First-principles data

We ran PBEsol on MoWTe4 (space group P-6m2) (remark: doubtful: it includes the strain energy of another functional's geometry) and found that its heat of formation is -0.11 eV/atom. When FeNi3 (space group I4/mmm) ((001) biaxial strain, ε = +2.4%) is calculated with EAM (force field), the strain energy E_s is 11.50 meV per atom and the mean biaxial stress (tension positive) is 6.283 GPa. We ran r2SCAN on MoW (space group Cmme) ((001) biaxial strain, ε = -0.8%) and found that its mean atomic volume is 15.6 A^3/atom. When 3R-MoSSe (space group R3m) (-2% uniaxial deformation along [11-20]) is calculated with PBE+D3(BJ), the theoretical direct band gap is 1.740 eV. We ran PBEsol on HfGe2SiO8 (space group P3) and found that its mean atomic volume is 19.3 A^3/atom. When Nb2SrPbO6 (space group P4/mmm) (in the BaSrNb2O6 lattice) is calculated with r2SCAN, the mean nearest-neighbour (NN) spacing is 2.195 Å and the mean bond length between the Pb site and its 12 nearest neighbours is 2.900 Å. We ran MACE-MPA-0 (machine-learned potential) on aluminum nitride (AlN) (space group P6_3/mmc) and found that its bulk elastic modulus is 274 GPa. Measurements on AlN (P63mc) find a bulk modulus of 201 GPa. When ZnMgSe2 (space group P-4m2) ((100) biaxial strain, ε = +1%) is calculated with GW (G₀W₀@PBE), the theoretical band gap is 2.65 eV. When inverse spinel magnesium gallate (space group Imma) is calculated with PBE, the bulk elastic modulus is 170 GPa. Experiment gives MgGa2O4 (spinel, Fd-3m) a bulk modulus of 192 GPa (single crystal, 298 K, derived from measured elastic stiffnesses). When V2NbMoO8 (space group Cmmm) is calculated with PBE, the a-axis lattice constant is 6.631 Å, the lattice parameter b is 6.763 Å, the density is 5.329 g/cm³, the mean nearest-neighbour (NN) spacing is 1.970 Å, the shortest O–neighbor distance in the first coordination shell is 1.956 Å and the longest O bond length in the first coordination shell is 2.037 Å. When GeTiO4 (space group F-43m) is calculated with PBE, the heat of formation is -2.28 eV/atom. When Al3Ga3NAs5 (space group Pmm2) ((001) biaxial strain, ε = +1.6%) is calculated with PBE, the mean atomic volume is 21.7 A^3/atom. When ZrHfSr2O6 (space group Pmm2) (P = 6 GPa) is calculated with PET-OMat-S (machine-learned potential), the mean atomic volume is 13.9 A^3/atom. When CdHgSSe (space group P3m1) is calculated with WC, the mean atomic volume is 27.4 A^3/atom. We ran HSE06@PBE on Ga3AlN4 (space group Pm) (+4.5% shear strain between [010] and [001]) and found that its theoretical direct band gap is 3.600 eV. In the lab, Ga3AlN4 (alloy, P63mc) shows a band gap of 3.95 eV (film, 106 nm, 300 K, spectroscopic ellipsometry). When ZrGeSi2O8 (space group Pm) is calculated with SevenNet-0 (machine-learned potential), the VRH shear modulus G is 122.3 GPa and the modulus of elasticity (Hill average) is 313.2 GPa. We ran HSE06@PBE on AlInSbAs (space group Pmm2) and found that its theoretical direct band gap is 0.776 eV. When Rh2CaO4 (space group Fd-3m) (+4.5% uniaxial deformation along [111]) is calculated with r2SCAN, the theoretical direct band gap is 1.610 eV. We ran PBEsol on PbHfBa2O6 (space group P4/mmm) and found that its CBM effective mass is 0.19 m_0. When InScN2 (space group Pmn2_1) (+0.8% uniaxial deformation along [001]) is calculated with r2SCAN, the longest N bond length in the first coordination shell is 2.178 Å and the strain averaged over the two transverse directions is -0.328 %. When W2Ta2Se7Te (space group P3m1) is calculated with PBE+D3(BJ), the electronic density of states near the Fermi level (within about 0.4 eV) is 0.386 states/eV per atom. We ran HSE06 on MoWO6 (space group Pmm2) ((010) biaxial strain, ε = +1.5%) and found that its theoretical direct band gap is 1.846 eV. When zinc-blende tin carbide is calculated with PET-MAD-S 1.6 (machine-learned potential), the bulk elastic modulus is 134 GPa. When a two-dimensional (2D) nanosheet of ReVSe4 is calculated with LDA, the theoretical band gap is 0.95 eV.